With r2SCAN+rVV10, we obtain for MoPt2SnS8 [P2/m] a formation energy of -0.51 eV per atom.
Calculations on Sn2PtNiLa [P4/nmm] with LDA yield a density of states N(E) averaged over approximately EF ± 0.2 eV of 0.589 states/eV per atom.
With r2SCAN, we obtain for Ba2Li6In [P-3m1] (-1.5% uniaxial strain along [0001]) (remark: doubtful: the k-mesh, or the interpolation on it, may be too coarse) a mean distance to the closest neighbouring atom of 3.128 Å and a shortest Li–neighbor distance in the first coordination shell of 2.996 Å.
With MS0, we obtain for BiNi2F9 [P321] a density of states N(E) averaged over approximately EF ± 0.4 eV of 0.151 states/eV per atom, a degree of spin polarisation around EF of 97.04 % and a largest single-site spin moment (m_max) of 1.063 μB.
With PBEsol, we obtain for RuSb4 [C2221] (remark: without LO-TO splitting) a highest phonon wavenumber at q = 0 (without LO–TO splitting) of 231 cm-1.
With HSE06+D3, we obtain for C8H2F4O4 [C2/m] (at 4.5 GPa) a computed VBM–CBM gap of 5.18 eV.
With r2SCAN, we obtain for PtNbSi [Imma] a density of states N(E) averaged over approximately EF ± 0.2 eV of 0.415 states/eV per atom.
Calculations on ZrBaO3 [R-3] (on the lattice of SrZrO3) with PET-OMat-S (machine-learned potential) yield a B0 of 135 GPa.
Calculations on Ga4CuRu3 [R-3m] with r2SCAN yield a cell volume per atom of 13.4 Å³ per atom.
Calculations on Pb2Al4PtSc2 [I4/mmm] with LDA (remark: doubtful: it includes the strain energy of another functional's geometry) yield a formation energy of -0.52 eV per atom.
Calculations on ZnFeTa2 [P4/mmm] with PBEsol yield a minimum optical phonon frequency ω_min at the Γ point (imaginary modes negative) of 102.3 cm-1.
Calculations on SnCdCu2S2Se2 [P1] (P1 order with 50% unlike pairs) with PET-MAD-S 1.6 (machine-learned potential) yield a B0 of 62 GPa.
With MS2, we obtain for ScInN2 [P3m1] (remark: doubtful: it includes the strain energy of another functional's geometry) a formation energy of -0.86 eV per atom.
Calculations on Si2CN4 [Aea2] (-0.5% uniaxial strain along [010]) with r2SCAN+rVV10 yield an energy relative to the unstrained structure of 0.404 meV per atom and a uniaxial stress (tension positive) of -1.972 GPa.
With HSE06, we obtain for MoLu2O6 [I-42m] a computed min. direct gap of 5.329 eV, a modulus of rigidity (Hill average) of 49.49 GPa, an E_VRH of 132.6 GPa, a C11 of 178.3 GPa, a C12 of 119.0 GPa and a C13 of 105.2 GPa.
With evGW@r2SCAN, we obtain for Mg4SSe2Te [Aem2] a strong-absorption onset (α = 10 μm⁻¹) of 5.400 eV, a R(589 nm) of 12.31 %, a refractive index at a wavelength of 589 nm of 2.081, a k (589 nm) of 0.000, a refractive index at a wavelength of 193 nm of 3.127 and a k (193 nm) of 1.120.
With PET-OMat-S (machine-learned potential), we obtain for Ni2UGe2 [I4/mmm] a cell volume per atom of 16.0 Å³ per atom. In experiments on Ni2UGe2 (I4/mmm), the volume is 15.96 Å³/atom (diffraction).
Calculations on delta-VN (at 8 GPa) with r2SCAN yield a cell parameter a of 4.075 Å, a mass per unit volume of 6.375 g cm⁻³, a mean distance to the closest neighbouring atom of 2.037 Å, a shortest N–neighbor distance in the first coordination shell of 2.037 Å, a longest center-to-vertex distance in the N coordination polyhedron of 2.037 Å and a ΔV/V0 of -2.255 %. Experiment gives VN (face-centred cubic, Fm-3m) at ambient pressure a density of 6.13 g/cm³. Experiment gives VN (fcc, Fm-3m) at ambient pressure a = 4.14 Å (298 K).
With r2SCAN+rVV10, we obtain for C5FeO5 [C2/c] a computed VBM–CBM gap of 3.83 eV.
With r2SCAN+rVV10, we obtain for SnS [P21/m] a cell parameter a of 4.243 Å, a cell parameter along the b axis of 4.017 Å, a unit-cell edge length c of 5.981 Å, a mass per unit volume of 5.170 g cm⁻³, a mean distance to the closest neighbouring atom of 2.623 Å and a cell angle beta (conventional cell) of 108.2 °. As measured, SnS (Pnma) has a density of 5.08 g/cm³ (288 to 298 K).
Calculations on PtSn2S3Se3 [P3m1] (+0.8% biaxial strain in the (0001) plane) with HSE06+D3 yield a computed min. direct gap of 1.956 eV, an energy relative to the unstrained structure of 1.493 meV per atom and an avg. in-plane stress (+ = tension) of 1.300 GPa.
With PBE0, we obtain for CuSiPS [R3m] a computed VBM–CBM gap of 1.68 eV.
Calculations on AlKTe2 [P42/m] (-1.5% biaxial strain in the (001) plane) with PBEsol yield a cell volume per atom of 44.9 Å³ per atom.
With HSE06, we obtain for KIF6 [R-3m] (remark: doubtful) a me* of 2.56 m0.